First-principles data

wurtzite GeC | WC | volume 12.1 Å³ per atom
In3AlO6 [R3], -1.2% biaxial strain in the (0001) plane | PBEsol | volume 11.4 Å³ per atom
BiScO2S [#107] | MACE-MPA-0 (machine-learned potential) | volume 15.9 Å³ per atom
B1 LiCl, (001) in-plane biaxial strain of -2% | PBE+D3(BJ) | volume 15.5 Å³ per atom; vs measured: unstrained LiCl (Fm-3m): volume = 17.00 Å³/atom (diffraction)
CdSnGe2P4 [#8] | PBEsol | volume 21.8 Å³ per atom
ZnGaInO4 [#160], (0001) in-plane biaxial strain of +0.8% | r2SCAN+rVV10 | volume 11.6 Å³ per atom
Zn4ScNaP4 [#10] | LDA | volume 16.8 Å³ per atom
Al2Nb5C3 [#166] | PBE | volume 14.0 Å³ per atom
ordered Ge0.5Si0.5O2 [#5], +2.4% axial strain in the [100] direction | SevenNet-l3i5 (machine-learned potential) | volume 16.6 Å³ per atom
Pd7Se2 [#14], (010) in-plane biaxial strain of -2.4% | PET-OMat-S (machine-learned potential) | volume 15.9 Å³ per atom; vs measured: unstrained Pd7Se2 (P21/c): volume = 15.46 Å³/atom (diffraction)
HfZrPbBaO6 [#82] | MACE-MPA-0+D3(BJ) (machine-learned potential) | volume 14.5 Å³ per atom
Ga2Tl2SeTe3 [#42], +0.75% axial strain in the [100] direction | MACE-MPA-0 (machine-learned potential) | volume 31.8 Å³ per atom